Calculated properties

1. monoclinic Ge1 Hf1 Si1 Ti1 (Pm): revTPSS (remark: doubtful: it includes the strain energy of another functional's geometry) ΔEf -0.8 eV per atom
2. monoclinic Co2 Ir1 Pt1 Si4 (Pm), (2+2) SL: PBE density ρ 9.659 g/cm^3, avg. NN distance rNN 2.310 Å, length of lattice vector a 6.063 Å, b lattice parameter 3.260 Å, lattice parameter c 10.74 Å, lattice angle β of the conventional cell 90.04 deg
3. TiRuNiAl (P4mm): LDA (remark: doubtful: it includes the strain energy of another functional's geometry) ΔEf -0.6 eV per atom
4. monoclinic Ge4 S2 Se1 Te1 (Pm), (2+2) SL: r2SCAN (remark: doubtful: it includes the strain energy of another functional's geometry) ΔEf -0.1 eV per atom
5. tetragonal Cu2 In1 S2 Se2 Tl1 (P-4), (2+2) SL: PET-OMat-S (machine-learned potential) modulus of rigidity (Hill average) 20.88 GPa, E_Hill 55.40 GPa, νH 0.327, longitudinal acoustic velocity (polycrystalline average) 3.754 km s⁻¹, transverse wave speed cT in a polycrystalline solid 1.904 km s⁻¹, Debye temperature from elastic constants 220.0 K
6. Mo1 Te2, two-dimensional crystal, double layer, 180° relative rotation, Te facing a hollow of the other layer: GLLB-SC calculated energy gap 1.5 eV
7. TiMoSiGe (P3m1), 3 + 3 superlattice: r2SCAN ΔEf -0.3 eV per atom
8. monoclinic Mo4 Nb1 Ta1 Ti2 (P2/m), (1+1) SL: MACE-MPA-0 (machine-learned potential) ΔEf -0.1 eV per atom
9. hexagonal Mo1 S1 Te1 (P6_3mc): PET-MAD-S 1.6+D3(BJ) (machine-learned potential) volume per atom 21 A^3/atom
10. orthorhombic Cd4 S1 Se2 Te1 (Pmmm): LDA ΔEf -0.4 eV per atom
11. wurtzite AlAs: PBEsol density ρ 3.692 g/cm^3, length of lattice vector a 4.008 Å, lattice parameter c 6.588 Å, average bond length from Al to its 4 closest atoms 2.460 Å; vs expt.: AlAs (zincblende, F-43m): density = 3.7 g/cm³ (298 K)
12. hexagonal C1 Hf1 N1 Zr1 (P-6m2), (2+2) SL: PET-MAD-S 1.6 (machine-learned potential) B0 213 GPa
13. 1T-HfS2: PBE+D3(BJ) elastic constant C44 12.78 GPa, νH 0.212
14. C, two-dimensional crystal: SCAN (remark: doubtful) WF 4.3 eV
15. trigonal Ca1 Cd1 Cl2 H2 O2 (P3m1), (1+1) SL: r²SCAN+D3(BJ) (remark: doubtful) harmonic mean of the directional hole effective masses 1.885 m0
16. trigonal S1 Se1 Te2 Zn4 (P3m1), (1+1) SL: Stillinger-Weber (force field) elastic constant C44 28.20 GPa
17. S1 Se1 Si1, two-dimensional crystal, 180°-twisted bilayer, Se-on-Se stacking: r²SCAN+D3(BJ) (remark: doubtful) VBM depth below vacuum 6.3 eV
18. tetragonal Cd1 Mg1 O2 (P-4m2): PBEsol Debye temperature from elastic constants 333.6 K
19. GaSe, sheet, two layers, parallel, Se over Ga: LDA CBM depth below vacuum 4.2 eV
20. trigonal C2 Hf1 N2 Nb2 Ti1 (P3m1), (1+1) SL: AM05 D(E) averaged from about 0.4 eV below to about 0.4 eV above EF 0.266 states/eV per atom
21. tetragonal K1 La1 O6 Ti2 (P4/mmm): PBEsol ΔEf -3.2 eV per atom
22. Mo1 Se2, two-dimensional crystal, 2L, θ = 180°, Se atop Mo: HSE06 CBM depth below vacuum 3.8 eV
23. BiSbTe3, sheet, two layers, turned 180°, Te over a deeper Te: PBE calculated Eg^dir 0.573 eV
24. CaCl2-type CaBr2 (Pnnm): LDA volume per atom 30 A^3/atom; vs expt.: volume = 32.74 Å³/atom (diffraction)
25. hexagonal Cu2 Mg1 Si1 (P6_3/mmc): PBEsol (remark: doubtful: it includes the strain energy of another functional's geometry) ΔEf 0.0 eV per atom
26. Mg2ZnCdHg2Te6 (Pmn21), 2 + 2 superlattice: r2SCAN average bond length from Zn to its 4 closest atoms 2.688 Å
27. cubic ZrN: PBE density ρ 7.198 g/cm^3, length of lattice vector a 4.596 Å, average bond length from Zr to its 6 closest atoms 2.298 Å; vs expt.: density = 7.32 g/cm³ (cubic, 293 K), a = 4.56 Å (NaCl type)
28. PtO2, sheet: HSE06@PBE VBM depth below vacuum 8.2 eV
29. Pt1 Se1 Te1, two-dimensional crystal, 2L, θ = 180°, Te atop Se: HSEsol calculated energy gap 0.7 eV
30. Ga1 In1 Se2, two-dimensional crystal, bilayer, parallel stacking, Se above a hollow site: HSE06 calculated energy gap 1.8 eV
31. rhombohedral Na2 Nb1 O6 Ta1 (R3): PBEsol volume per atom 12 A^3/atom
32. tetragonal O3 Pb1 Zr1 (P4mm): PBEsol ΔEf -2.6 eV per atom